First-principles data

| compound | space group | system | functional | calculated smallest direct gap [eV] | lab value |
|---|---|---|---|---|---|
| KSc2CuO4 | C2/m | - | rVV10 | 2.837 | - |
| MgZn4O5 | R-3m | +3.38% shear deformation between [0001] and [11-20] | DFT (r2SCAN) | 1.774 | Zn0.8Mg0.2O (alloy, Fm-3m): smallest direct gap 4.73 eV (film, abstract says band gap) |
| Sr2NbGaO6 | Fm-3m | - | DFT (PBE) | 3.331 | Sr2NbGaO6 (I4/m): band gap 3.8 eV (powder, diffuse reflectance) |
| TlAu3S2 | C2/m | - | DFT (PBE) | 0.839 | - |
| Sn2SeS3 | - | sheet, +0.75% biaxial strain in its plane | DFT (PBE) | 1.278 | - |
| YLuTa2O8 | C2 | under uniaxial strain of +2% in the [010] direction | WC | 4.148 | - |
| CdHgI4 | C2/m | - | PBEsol0 | 2.533 | - |
| NaH2Sb3O9 | P-1 | - | LAK | 2.584 | - |
| CdPbO2 | P4mm | - | HSE06@PBE | 3.008 | - |
| A-type Y2O3 | P-3m1 | - | mBJ | 6.166 | Y2O3 (Ia-3): optical gap 5.61 eV (polycrystal, Tauc analysis of the UV absorption edge) |
| BiSbSe3 | - | 2D sheet, ε_biax = -2% in plane | hybrid DFT (HSE06) | 1.528 | - |
| cubic CsPbCl3 | - | - | DFT (PBE) | 2.098 | - |
| GeH2 | P4_32_12 | +1.12% shear deformation between [100] and [001] | HSE06@PBE | 2.002 | - |
| 4H-ZnS | P6_3mc | +3% shear deformation between [11-20] and [1-100] | PW91 | 2.157 | unstrained ZnS (4H, P63mc): band gap 3.85 eV |
| B1 RbCl | - | - | GW (G0W0@LDA) | 7.712 | band gap 8.2 eV (rocksalt, 80 K, direct, Γ15(3/2)-Γ1 interband threshold, optical absorption) |
| GeSe | - | 2D sheet | DFT (PBE) | 0.899 | - |